Calculated properties

| crystal | symmetry | case | functional | remark | result | measured |
|---|---|---|---|---|---|---|
| orthorhombic In2Se2HI | Pmm2 | - | PBE+D3(BJ) | - | V/N 22.7 Å^3/atom | - |
| HgZn4Se4Te | Imm2 | - | Stillinger-Weber (force field) | - | V/N 25.0 Å^3/atom | - |
| TiMo2NiGe8 | Pm | - | SevenNet-l3i5 (machine-learned potential) | - | G_VRH 30.96 GPa; modulus of elasticity (Hill average) 85.23 GPa; Poisson's ratio from the Hill-averaged bulk and shear moduli 0.376; polycrystalline longitudinal elastic wave velocity vl 4.587 km/s; polycrystalline transverse sound velocity 2.042 km/s; Debye temperature from elastic constants 270.0 K | - |
| MoSe2 | - | isolated sheet, uniaxially strained in-plane by +0.5%, normal to a shortest lattice vector | PET-OMAD-S (machine-learned potential) | - | strain energy Es 0.280 meV/atom; uniaxial stress as force per unit width (positive for tension) 0.542 N/m | - |
| rhombohedral CoAl | R-3m | ordered, space group C2/m | optB88-vdW | doubtful: it includes the strain energy of another functional's geometry | total energy with respect to the R-3m-ordered phase -0.003 meV/atom | - |
| MoSnO4 | Cmmm | - | DFT-r2SCAN | doubtful: it includes the strain energy of another functional's geometry | formation energy per atom -1.94 eV per atom | - |
| rhombohedral Sn2LaTaO6 | R-3 | - | DFT-PBE | - | crystallographic density Dx 6.864 g/cm3; average nearest-neighbor distance ⟨dNN⟩ 2.124 angstrom; unit cell dimension a 6.324 angstrom; c 13.69 angstrom; average nearest-neighbor distance at the 3-coordinate Sn site 2.335 angstrom | - |
| Ge5SiN8 | R-3m | +2.25% biaxial strain in the (11-20) plane | DFT-PBE | doubtful | hole effective mass (harmonic mean over directions) 0.967 mₑ; strain energy Es 15.89 meV/atom | - |
| orthorhombic ordered Ge0.5Si0.5O2 | Cmmm | - | DFT-PBEsol | - | G_VRH 167.0 GPa; modulus of elasticity (Hill average) 413.3 GPa; Poisson's ratio from the Hill-averaged bulk and shear moduli 0.238; polycrystalline longitudinal elastic wave velocity vl 9.580 km/s; polycrystalline transverse sound velocity 5.620 km/s | - |
| monoclinic ordered Ta0.75Nb0.25C | P2/c | - | DFT (LDA) | - | DOS within ~0.4 eV of EF 0.321 states/eV per atom | - |
| orthorhombic HfSnS4 | I212121 | - | PET-OMAD-S (machine-learned potential) | - | formation energy per atom -0.84 eV per atom | - |
| hexagonal Y2NF2Br | P-6m2 | under 3 GPa | DFT (LDA) | - | volumetric change -2.942 % | - |
| tetragonal Ni5Zn2Al3 | P4/mmm | +2% isotropic strain within the (100) plane | DFT (LDA) | - | V/N 11.4 Å^3/atom | - |
| trigonal TiZrCrN3 | P3m1 | - | DFT-PBE | - | formation energy per atom -1.24 eV per atom | - |
| Zn2InAl3O8 | R-3m | - | DFT-PBEsol | - | me* 0.30 mₑ | - |
| InAu7O4 | C2/m | - | DFT-PBE | - | formation energy per atom -0.02 eV per atom | - |
| beta1-V2H | - | - | DFT-PBE | - | unit cell dimension a 4.436 angstrom; lattice parameter b 2.953 angstrom; c 4.454 angstrom; crystallographic density Dx 5.903 g/cm3; average nearest-neighbor distance ⟨dNN⟩ 1.793 angstrom; β angle of the conventional unit cell 97.16 degrees | a = 4.457, b = 3.002, c = 4.476 Å (powder, 300 K, on the paper's own axes) |
| tetragonal ordered Zr0.75Hf0.25S2 | P-4m2 | - | HSE06@PBE | - | calculated direct band gap 1.884 eV | - |
| orthorhombic perovskite KNbO3 | - | - | DFT-r2SCAN | - | formation energy per atom -2.83 eV per atom | formation enthalpy -1336 kJ/mol (orthorhombic perovskite, powder, 298 K, oxide melt solution calorimetry with thermochemical cycle) |
| 2H-GaP | - | - | GFN1-xTB (tight binding) | - | V/N 22.5 Å^3/atom | GaP (F-43m): volume 20.24 Å³/atom (diffraction) |
| cubic Au | Fm-3m | - | DFT-PBE | - | DOS within ~0.2 eV of EF 0.292 states/eV per atom; ⟨vF⟩ 13.29 10⁵ m/s; G_VRH 19.84 GPa; modulus of elasticity (Hill average) 56.84 GPa; elastic stiffness coefficient c11 155.7 GPa; elastic stiffness coefficient c12 132.8 GPa | shear modulus 27 GPa (approximate value), Young's modulus 80 GPa, C11 191 GPa (cubic, 298 K), C12 157 GPa (fcc, single crystal, 298 K) |
| rutile TiO2 | P42/mnm | -0.75% [001] uniaxial strain | WC | - | V/N 10.3 Å^3/atom | unstrained TiO2 (P42/mnm): volume 10.39 Å³/atom (300 K, diffraction) |
| SnSiO4 | Cmmm | +1.5% biaxial strain in the (010) plane | MACE-MPA-0 (machine-learned potential) | - | V/N 10.5 Å^3/atom | - |
| In4S5Se | C2 | +1% uniaxial strain along [100] | PW91 | - | calculated band gap Eg 0.36 eV | - |
| monoclinic Ta12Pt2AgAl | P2/m | - | DFT-PBE | - | DOS within ~0.4 eV of EF 0.924 states/eV per atom | - |
| orthorhombic MgSiO3 | Ibam | - | rigid-ion Morse (force field) | - | V/N 14.3 Å^3/atom | MgSiO3 (Pbca): volume 10.42 Å³/atom (diffraction) |
| tetragonal Pb2RuNbO6 | P4/mmm | - | SevenNet-l3i5 (machine-learned potential) | - | lowest zone-center optical phonon frequency (negative if imaginary) -82.93 cm⁻¹ | - |
| rhombohedral TaNbV3Mn | R3m | - | DFT-PBE | - | DOS within ~0.2 eV of EF 0.498 states/eV per atom | - |
| tetragonal HfPd2 | I4/mmm | +2.4% biaxial strain in (001), no Poisson relaxation | PET-OMAD-S (machine-learned potential) | - | strain energy Es 19.91 meV/atom; mean in-plane stress σ∥ (positive = tensile) 7.601 GPa | - |
| orthorhombic WMo2Si6 | C222 | +0.75% isotropic strain within the (010) plane | DFT-PBE | - | V/N 13.8 Å^3/atom | - |
| orthorhombic Cd2SnMgO4 | Pmm2 | - | PBE0@PBE | - | calculated band gap Eg 2.15 eV | - |
| tetragonal Ta3VO10 | P-4 | - | PET-MAD-S 1.6 (machine-learned potential) | - | bulk elastic modulus 59 GPa | - |